We ran SevenNet-0 (machine-learned potential) on ZnCdMg₄O₆ in P3̄m1 and found that its ΔH_f is -2.19 eV/atom.

When cadmoselite (CdSe) is calculated with Stillinger-Weber (force field), the polycrystalline shear modulus in the Voigt-Reuss-Hill approximation is 31.29 GPa, the modulus of elasticity (Hill average) is 78.56 GPa, the C11 is 97.10 GPa, the C12 is 33.84 GPa, the C13 is 29.65 GPa and the C33 is 101.3 GPa. Measurements on CdSe (P63mc) find a shear modulus of 15.3 GPa, a Young's modulus of 42 GPa, a C11 of 74.6 GPa (hexagonal, 298 K, ultrasound), a C12 of 45.2 GPa, a C13 of 39.26 GPa (single crystal, 300 K) and a C33 of 84.51 GPa (wurtzite, single crystal, 298 K, adiabatic).

We ran DFT-LDA on ordered Cd₀.₅Hg₀.₅Br₂ in C2/m and found that its ΔH_f is -1.08 eV/atom.

When HgBaO₂ in R3̄m is calculated with r²SCAN, the ΔH_f is -1.78 eV/atom.

When CaKCO₃F in P6̄m2 (-2.4% equibiaxial strain in (0001)) is calculated with GGA-PBEsol, the cell length a is 4.955 angstrom, the unit-cell parameter c is 4.498 angstrom, the density is 2.746 g/cm3, the mean nearest-neighbour (NN) spacing is 1.771 angstrom, the shortest O–X distance (X in the first shell) is 1.290 angstrom and the longest O–X distance (X = first-shell neighbor) is 1.290 angstrom. Experiment gives unstrained CaKCO3F (P-6m2) a = 5.097, c = 4.455 Å.

When ordered Si₀.₅Ge₀.₅Se₀.₅S₁.₅ in P1 is calculated with GGA-PBE, the mean atomic volume is 25.2 A^3/atom.

When NiCoRuSi₆ in I4mm (under an applied pressure of 6 GPa) is calculated with r²SCAN, the theoretical band gap is 0.00 eV.

When Co4InGa in P-6m2 is calculated with DFT-LDA, the mean atomic volume is 11.9 A^3/atom.